Computed values

[r²SCAN+rVV10] cubic PbPo in Fm-3m: mean on site force constant (Pb) = 38 N/m, mean on site force constant (Po) = 54 N/m
[r²SCAN+SOC] BaNiN3 in C2/m, electrons (remark: The undoped crystal's own electrons and holes change the coefficient by 10 μV/K or more up to 10¹⁹ per cm³ at 600 K and up to 10²⁰ at 900 K, and the second set's often at heavier doping and lower temperature too. Those values hang on the gap, and on giving electrons and holes the same relaxation time. r2SCAN usually makes a gap too narrow. HSE06 gives these bands a gap of 1.66 eV; The electrons are so heavy that they may hop rather than move in bands, which the calculation assumes): Seebeck coefficient at 900 K (doping 1e+18 per cm³) = -59 μV/K, Seebeck coefficient at 900 K (doping 1e+19 per cm³) = -84 μV/K, Seebeck coefficient at 900 K (doping 1e+20 per cm³) = -242 μV/K, Seebeck coefficient at 900 K (doping 1e+21 per cm³) = -177 μV/K
[HSE06+SOC] trigonal GeAs4Se7 in P-3m1: undoped conductivity over relaxation time (600 K) = 0.013 ×10¹⁸ per Ω m s, undoped conductivity over relaxation time (900 K) = 0.17 ×10¹⁸ per Ω m s
[HSE06+SOC] tetragonal BeSnSb2 in I-42d, valence-band holes: Seebeck coefficient at 600 K (doping 1e+18 per cm³) = 302 μV/K, Seebeck coefficient at 600 K (doping 1e+19 per cm³) = 282 μV/K, Seebeck coefficient at 600 K (doping 1e+20 per cm³) = 125 μV/K
[r2SCAN meta-GGA] cubic ordered ZnSe0.25S0.75 in P-43m: mean linear thermal expansion (100 K) = 2.9 ppm/K, mean linear thermal expansion (200 K) = 6.4 ppm/K, mean linear thermal expansion (300 K) = 7.5 ppm/K, mean linear thermal expansion (400 K) = 8.0 ppm/K, mean linear thermal expansion (500 K) = 8.2 ppm/K, mean linear thermal expansion (700 K) = 8.4 ppm/K
[r2SCAN meta-GGA] Mg2GeSiN4 in Pmn21: volume = 11 Å³/atom
[r2SCAN meta-GGA] LiPN2 in I-42d: highest phonon frequency = 1181 cm-1, highest longitudinal phonon frequency at gamma = 1181 cm-1, mean phonon frequency = 577 cm-1, Debye temperature of the mean phonon frequency = 1107 K, widest phonon gap = 84 cm-1, zero point energy = 107.3 meV/atom
[r2SCAN meta-GGA] Cr2S3 in P-31c: calculated least direct gap = 0.83 eV; vs measured: Cr2S3 (R-3): band gap = 0.98 eV (powder, UV-Vis absorption)
[HSE06+SOC] monoclinic NbOI2 in C2, valence-band holes: Seebeck coefficient at 600 K (doping 1e+18 per cm³) = 715 μV/K, Seebeck coefficient at 600 K (doping 1e+19 per cm³) = 517 μV/K, Seebeck coefficient at 600 K (doping 1e+20 per cm³) = 321 μV/K, Seebeck coefficient at 600 K (doping 1e+21 per cm³) = 141 μV/K
[r2SCAN meta-GGA] CuGa2AsS2 in I-4m2, at 300 K: cubic forces at classical thermal displacements percent of harmonic = 19, four phonon percent of heat carrying phonons scattering = 13, tunnelling percent of conductivity = 1
[r²SCAN+SOC] monoclinic Hg2CdSe3 in Cc (remark: The undoped crystal's own electrons and holes change the coefficient by 10 μV/K or more up to 10¹⁹ per cm³ at 300 K, up to 10²⁰ at 600 K and up to 10²⁰ at 900 K, and the second set's often at heavier doping and lower temperature too. Those values, of which some even have their sign reversed, hang on the gap, and on giving electrons and holes the same relaxation time. r2SCAN can close a real gap): undoped Seebeck coefficient with scattering by density of states (300 K) = -51 μV/K, undoped Seebeck coefficient with scattering by density of states (600 K) = -42 μV/K, undoped Seebeck coefficient with scattering by density of states (900 K) = -37 μV/K
[PBEsol on HSE06 bands] orthorhombic InAl2N3 in Cmc21, electrons as charge carriers: density of states mass of all valleys at 300 K = 0.28 m_e, effective density of states at 300 K = 0.38 ×10¹⁹ per cm³, modelled Seebeck coefficient at 1e18 per cm3 at 300 K = -290 μV/K, modelled highest power factor at 300 K = 9.2 μW/(cm K²), electronic permittivity = 4.80, static permittivity = 9.5
[r2SCAN meta-GGA] sulvanite-type Cu3TaS4 in P-43m: rms displacement along one axis at 298 K (Cu) = 0.122 Å, rms displacement along one axis at 298 K (Ta) = 0.077 Å, rms displacement along one axis at 298 K (S) = 0.098 Å
[r²SCAN+rVV10] rhombohedral ordered Na0.5Li0.5PbBr3 in R3: mean phonon frequency (Na) = 159 cm-1, mean phonon frequency (Li) = 205 cm-1, mean phonon frequency (Pb) = 60 cm-1, mean phonon frequency (Br) = 86 cm-1
[r²SCAN+SOC] orthorhombic SiSe in Cmc21 (remark: The undoped crystal's own electrons and holes change the coefficient by 10 μV/K or more up to 10¹⁸ per cm³ at 600 K and up to 10¹⁹ at 900 K, and the second set's often at heavier doping and lower temperature too. Those values, of which some even have their sign reversed, hang on the gap, and on giving electrons and holes the same relaxation time. r2SCAN usually makes a gap too narrow. HSE06 gives these bands a gap of 1.01 eV): undoped Seebeck coefficient (a, 300 K) = -844 μV/K, undoped Seebeck coefficient (a, 600 K) = -458 μV/K, undoped Seebeck coefficient (a, 900 K) = -316 μV/K, undoped Seebeck coefficient (b, 300 K) = 528 μV/K, undoped Seebeck coefficient (b, 600 K) = 417 μV/K, undoped Seebeck coefficient (b, 900 K) = 336 μV/K
[r2SCAN meta-GGA] B20 RhSn, evaluated at temperature T = 600 K: frequency below which heat is carried (50%) = 59 cm-1, frequency below which heat is carried (90%) = 145 cm-1
[HSE06+SOC] monoclinic Ag6Te2Se in C2/m, valence-band holes: Seebeck coefficient at 300 K (doping 1e+18 per cm³) = 131 μV/K, Seebeck coefficient at 300 K (doping 1e+19 per cm³) = 153 μV/K, Seebeck coefficient at 300 K (doping 1e+20 per cm³) = 83 μV/K, Seebeck coefficient at 300 K (doping 1e+21 per cm³) = 29 μV/K
[HSE06+SOC] cubic ordered Hg0.25Cd0.75Te in P-43m, electrons as charge carriers: highest power factor over relaxation time (with a coefficient of at least 100 microvolt per K, 900 K) = 5.4 ×10¹⁰ W/(m K² s)
[r2SCAN meta-GGA] tetragonal K3Zn2F7 in I4/mmm: highest polar longitudinal frequency = 484 cm-1
[r²SCAN+SOC] trigonal Cs2PdC2 in P-3m1: undoped conductivity over relaxation time (a, 900 K) = 7.7e-05 ×10¹⁸ per Ω m s, undoped conductivity over relaxation time (c, 900 K) = 0.00091 ×10¹⁸ per Ω m s
[r²SCAN+SOC] rock-salt HfC in Fm-3m, holes (remark: The undoped crystal's own electrons and holes change the coefficient by 10 μV/K or more up to 10²¹ per cm³ at 300 K, up to 10²¹ at 600 K and up to 10²¹ at 900 K, and the second set's often at heavier doping and lower temperature too. Those values, of which some even have their sign reversed, hang on the overlap, and on giving electrons and holes the same relaxation time. r2SCAN can close a real gap. HSE06 gives these bands no gap): Seebeck coefficient at 900 K (doping 1e+18 per cm³) = -24 μV/K, Seebeck coefficient at 900 K (doping 1e+19 per cm³) = -24 μV/K, Seebeck coefficient at 900 K (doping 1e+20 per cm³) = -23 μV/K, Seebeck coefficient at 900 K (doping 1e+21 per cm³) = -12 μV/K
[r²SCAN+SOC] orthorhombic ordered Hg0.5Cd0.5S in Pna21, electrons as charge carriers (remark: The undoped crystal's own electrons and holes change the coefficient by 10 μV/K or more up to 10¹⁸ per cm³ at 900 K, and the second set's often at heavier doping and lower temperature too. Those values hang on the gap, and on giving electrons and holes the same relaxation time. r2SCAN usually makes a gap too narrow. HSE06 gives these bands a gap of 1.33 eV): Seebeck coefficient at 900 K (doping 1e+18 per cm³) = -332 μV/K, Seebeck coefficient at 900 K (doping 1e+19 per cm³) = -174 μV/K, Seebeck coefficient at 900 K (doping 1e+20 per cm³) = -64 μV/K
[r²SCAN+SOC] La3TiP5 in P63/mcm, electrons (remark: The undoped crystal's own electrons and holes change the coefficient by 10 μV/K or more up to 10²¹ per cm³ at 300 K, up to 10²¹ at 600 K and up to 10²¹ at 900 K, and the second set's often at heavier doping and lower temperature too. Those values, of which some even have their sign reversed, hang on the overlap, and on giving electrons and holes the same relaxation time. r2SCAN can close a real gap. HSE06 gives these bands no gap): Seebeck coefficient at 600 K (doping 1e+18 per cm³) = 20 μV/K, Seebeck coefficient at 600 K (doping 1e+19 per cm³) = 20 μV/K, Seebeck coefficient at 600 K (doping 1e+20 per cm³) = 20 μV/K, Seebeck coefficient at 600 K (doping 1e+21 per cm³) = 23 μV/K
[PBEsol on HSE06 bands+SOC] cinnabar (HgS), electrons as charge carriers: conductivity mass at 300 K (a) = 0.64 m_e, conductivity mass at 300 K (c) = 0.34 m_e